Simulation summary

Co4NiAg3 [Cmmm] / HSE (remark: doubtful: it includes the strain energy of another functional's geometry) / energy of mixing from Ni5Ag3 and Co5Ag3 in the Cmmm structure 18.35 meV/atom
(100)-oriented Al$_2$BP$_2$As surface [I$\bar{4}$m2], 3.6 Å thick / optB86b-vdW (remark: doubtful: it includes the strain energy of another functional's geometry) / surface energy 0.80 J/m2
Co$_2$MnGe [Fm$\bar{3}$m] / LDA / density of states within about 0.4 eV of the Fermi level 0.504 states/eV per atom / spin polarisation near the Fermi level 32.42 % / largest spin moment on one atom 2.879 μB [measured: ordered moment = 3.25 μB (for Mn, XMCD)]
Al$_4$CuNi$_2$Co [R$\bar{3}$m], neutral Al antisite on the Ni site, 32-atom host supercell / HSE / density of states within about 0.4 eV of the Fermi level 0.289 states/eV per atom